Simulation summary

We ran DFT-PBEsol on B2CaLaNi6Pt2 (space group #191) and found that its calculated band gap is 0.00 eV.
When CoFeZn2Zr8 (space group #139) is calculated with DFT-PBEsol, the lowest optical phonon at the zone centre (negative if imaginary) is 70.58 cm⁻¹.
We ran DFT-PBEsol on HfZrPtCo (space group F-43m) and found that its bulk modulus is 171 GPa.
We ran DFT-PBEsol on an isolated sheet of Br3V (at the lattice parameters of VCl3) and found that its largest spin moment on one atom is 1.711 μB.
We ran DFT-PBEsol on Ag2CuFeO4 (space group #10) (+6.75% shear, axes [010] and [001]) and found that its density of states within about 0.2 eV of the Fermi level is 0.491 states/eV per atom, its spin polarisation near the Fermi level is -52.30 %, its largest spin moment on one atom is 1.475 μB, its energy relative to the unstrained cell is 3.664 meV/atom and its shear stress is 1.487 GPa.
When CH3Cl3Sn (space group #62) is calculated with r2SCAN+D3(BJ), the calculated smallest direct gap is 4.280 eV.
When PtTaCl6 (space group C2/m) is calculated with r2SCAN+rVV10, the formation energy is -1.12 eV per atom.
When MnNi4Pd4 (space group #139) is calculated with SevenNet-0 (machine-learned potential), the lowest optical phonon at the zone centre (negative if imaginary) is 86.70 cm⁻¹.
We ran DFT-PBEsol on Al2Se3 (space group #33) (pressure: 3 GPa) and found that its calculated smallest direct gap is 0.828 eV. Measurements on Al2Se3 (wurtzite, P63mc) at ambient pressure find a band gap of 3.1 eV (298 K).
When Co2Sn3 (space group #116) is calculated with DFT-PBEsol, the density of states within about 0.4 eV of the Fermi level is 0.712 states/eV per atom.
When CO2 (space group #60) (pressure: 1 GPa) is calculated with DFT (LDA), the volume is 11.2 Å³ per atom. Experimentally, CO2 (Pa-3) at ambient pressure has a volume of 14.82 Å³/atom (150 K, diffraction).
We ran MACE-MPA-0 (machine-learned potential) on LuN3W (space group #12) (remark: doubtful: it relaxed to a cell whose proportions differ from the given one's by over 8%) and found that its volume is 14.2 Å³ per atom.